DFT results

compound, space group, system, functional, remark, result, measured
Li2CdSiSeS2Te, P1, -, PBEsol, -, E_f -0.81 eV/atom, -
MoNi2Al, P4/mmm, +1.5% shear strain between [110] and [001], r2SCAN, -, lowest zone-center optical phonon frequency (negative if imaginary) 159.7 cm-1, -
In3PAs2, Pmm2, -, PBEsol, -, K0 59 GPa, -
MoWO5, Amm2, -, PET-MAD-S 1.6 (machine-learned potential), -, lowest zone-center optical phonon frequency (negative if imaginary) 79.16 cm-1, -
TaNbW2Mo8, P-1, "(100) biaxial strain, ε = +1.2%", HSE06, -, atomic volume 16.0 Å³ per atom, -
Zn2SSe, P-4m2, +0.8% biaxial strain in the (001) plane, optB88-vdW, -, strain-induced change in total energy 0.650 meV/atom; average in-plane stress (tensile positive) 0.592 GPa, -
GaAl2P3, I-4m2, "(001) biaxial strain, ε = +1%", PET-MAD-S 1.6+D3(BJ) (machine-learned potential), -, average lattice thermal conductivity at room temperature 47.68 W m-1 K-1; in-plane (⊥ c) lattice thermal conductivity at room temperature 54.41 W m-1 K-1; direction-averaged lattice contribution to the thermal conductivity at room temperature with every element isotopically pure 48.74 W m-1 K-1, -
MnPt2, Immm, -, TPSS, not the ground state, electronic density of states near the Fermi level (within about 0.2 eV) 1.091 states/eV per atom; average Fermi velocity 3.491 10⁵ m/s; spin polarization near the Fermi level 37.22 %; highest spin moment of any atom 3.648 μB, -
Ge2Bi2S5, R3m, -, rVV10, -, C44 11.00 GPa; Poisson's ratio (Hill) 0.319, -
HfZrAl2, Amm2, -, r2SCAN, -, mass per unit volume 6.996 g/cm³; mean distance to the closest neighbouring atom 2.749 angstrom; unit-cell edge length a 4.258 angstrom; lattice parameter b 3.327 angstrom; unit-cell edge length c 10.85 angstrom; average distance from the Al site to its 9 nearest neighbors 2.853 angstrom, -
LaRh2GaGe, I4mm, -, PBEsol, -, "C33 179.0 GPa; C44 67.04 GPa; direction-averaged ωp 4.344 eV; bare in-plane plasma frequency ωp,ab 3.314 eV; bare c-axis plasma frequency ωp,c 5.887 eV; direction-averaged ρλ 14.34 10⁻¹⁶ Ω m²", -
Bi2Si2O7, C2/m, pressurized to 3 GPa, r2SCAN, -, unit-cell edge length a 7.076 angstrom; lattice parameter b 9.000 angstrom; unit-cell edge length c 4.700 angstrom; mass per unit volume 6.590 g/cm³; mean distance to the closest neighbouring atom 1.744 angstrom; minimum distance from O to its nearest neighbors 1.618 angstrom, -
AuSeCl, P-1, -, r2SCAN+D3(BJ), -, mass per unit volume 6.545 g/cm³; mean distance to the closest neighbouring atom 2.352 angstrom; unit-cell edge length a 5.484 angstrom; lattice parameter b 5.658 angstrom; unit-cell edge length c 5.898 angstrom; average distance from the Se site to its 3 nearest neighbors 2.431 angstrom, -
Mg2Zn2S3Te, P3m1, -, PET-OMAD-S (machine-learned potential), without LO-TO splitting, top zone-centre optical mode 386 cm-1, -
KIF6, R-3, -, PBEsol, -, calculated E_gap 3.95 eV, -
Mg4IrPdGe2, P-6m2, -, optB88-vdW, -, E_f -0.49 eV/atom, -
α-Sn, Fd-3m, -, TM, -, atomic volume 34.3 Å³ per atom, volume = 34.19 Å³/atom (diffraction)
CdZnS2, R3m, -, PET-OMat-S (machine-learned potential), -, atomic volume 23.1 Å³ per atom, -
Cd3SSe2, I-4m2, -, PET-OMat-S (machine-learned potential), -, lowest zone-center optical phonon frequency (negative if imaginary) 40.97 cm-1; average lattice thermal conductivity at room temperature 9.926 W m-1 K-1; in-plane (⊥ c) lattice thermal conductivity at room temperature 10.56 W m-1 K-1; lattice thermal conductivity parallel to c (300 K) 8.654 W m-1 K-1; direction-averaged lattice contribution to the thermal conductivity at room temperature with every element isotopically pure 10.21 W m-1 K-1, -
LiVPd2, P4/mmm, -, mBEEF, -, electronic density of states near the Fermi level (within about 0.2 eV) 0.782 states/eV per atom; average Fermi velocity 3.864 10⁵ m/s, -
Hf3Se4Te2, C2/m, -, optPBE-vdW, -, E_f -1.19 eV/atom, -
MgGa2HfO6, R3, -, r2SCAN, -, calculated minimum direct band gap 4.448 eV, -
ZB InP, -, "(110) biaxial strain, ε = -1%", LDA, -, strain-induced change in total energy 2.111 meV/atom; average in-plane stress (tensile positive) -1.369 GPa, -
KAl2NbO6, R3, -, LDA, -, calculated minimum direct band gap 3.024 eV, -
K2Na2TiTe4, C222, -1% biaxial strain in the (100) plane, MACE-MPA-0+D3(BJ) (machine-learned potential), -, atomic volume 36.4 Å³ per atom, -
MgCd3O4, P-43m, +1.5% uniaxial strain parallel to [110], HSE12, -, "calculated minimum direct band gap 2.229 eV; strain-induced change in total energy 0.779 meV/atom; σ (uniaxial, tension positive) 1.104 GPa", -
WGe2, I4/mmm, -0.75% uniaxial strain parallel to [100], r2SCAN+SOC, -, "electronic density of states near the Fermi level (within about 0.2 eV) 0.221 states/eV per atom; average Fermi velocity 4.541 10⁵ m/s; strain-induced change in total energy 0.816 meV/atom; σ (uniaxial, tension positive) -2.262 GPa", -
YFI2, P6_3/mmc, "(11-20) biaxial strain, ε = +1.5%", HSE06+D3, without LO-TO splitting, top zone-centre optical mode 300 cm-1, -
W4V2CN, P-3m1, -, r2SCAN, -, mass per unit volume 13.83 g/cm³; mean distance to the closest neighbouring atom 2.275 angstrom; unit-cell edge length a 2.966 angstrom; unit-cell edge length c 13.61 angstrom; average distance from the W site to its 3 nearest neighbors 2.125 angstrom, -
Zr2SiP3, P-4m2, -, MACE-MPA-0 (machine-learned potential), -, atomic volume 16.5 Å³ per atom, -
Sr2Sc, I4/mmm, -, PBEsol, -, calculated E_gap 0.00 eV, -
NaIrF6, R-3m, -, PBEsol, doubtful: the cell is unstable against strain in DFT, C11 0.34 GPa; C12 46.85 GPa; C13 15.98 GPa; C33 35.64 GPa; C44 0.72 GPa, -